Computed values

Calculations on FeCo2Pt5 [Cm] with PET-OMat-S (machine-learned potential) yield a volume of 14 Å³ per atom.
Calculations on LuIn2 [P6/mmm] with HSE yield a volume of 24 Å³ per atom.
With HSE, we obtain for titanium aluminum carbide 312 MAX phase a volume of 13 Å³ per atom.
Calculations on Ni3AuSn2 [P6_3/mmc] (under biaxial strain of +1.5% in the (0001) plane) with MACE-MPA-0 (machine-learned potential) yield a volume of 17 Å³ per atom.
With mBEEF, we obtain for AcAuTeO6 [P312] a volume of 15 Å³ per atom.
With mBEEF, we obtain for Co3CuAl4 [P2/m] ([001] axis strained uniaxially by +1.2%) a volume of 12 Å³ per atom.
With r²SCAN, we obtain for CoLi7 [Fm-3m] (remark: not the ground state; doubtful) a volume of 18 Å³ per atom.
Calculations on YRu3AlP [P-6m2] with GGA-PBEsol yield a volume of 16 Å³ per atom.
With r²SCAN, we obtain for Ti4Ir2Co4NiPtAl4 [I-42m] ([001] axis strained uniaxially by +1%) a volume of 13 Å³ per atom.
With AM05, we obtain for SrAlBr6 [Fm-3m] a volume of 41 Å³ per atom.
With GGA-PBEsol, we obtain for Zn3ScInSe6 [R3] a volume of 25 Å³ per atom.
With MACE-MPA-0 (machine-learned potential), we obtain for HfSn3S7Se [R3m] a volume of 24 Å³ per atom.
With GGA-PBEsol, we obtain for Fe9Ge [C2/m] a volume of 11 Å³ per atom.
Calculations on Mg3Cd3SSe5 [P3m1] with GGA-PBEsol yield a volume of 27 Å³ per atom.
With GGA-PBEsol, we obtain for silver pyrosilicate (Ag6Si2O7) [P2/c] a volume of 13 Å³ per atom. Measurements on it find a volume of 13.57 Å³/atom (diffraction).
With GGA-PBEsol, we obtain for Ga [R-3m] a volume of 22 Å³ per atom. Measurements on Ga (Cmcm) find a volume of 18.68 Å³/atom (257 K, diffraction).